{"formula": "Al1 N4 Sc1 Y2", "sg": "P2/m, monoclinic", "xc": "RPBE", "volume [Å³/atom]": 12.7}
{"formula": "Mg2SnS3", "sg": "P-3m1", "xc": "PET-OMat-S (machine-learned potential)", "volume [Å³/atom]": 20.3}
{"formula": "chalcopyrite beryllium silicon nitride", "case": "+1.2% uniaxial strain along [001]", "measured": "unstrained BeSiN2 (Pna21): volume = 8.36 Å³/atom (diffraction)", "xc": "DFT-PBEsol", "volume [Å³/atom]": 8.4}
{"formula": "GaAl2As3", "sg": "Cm", "case": "Cm order with 44% unlike pairs", "xc": "MACE-MPA-0 (machine-learned potential)", "volume [Å³/atom]": 23.5}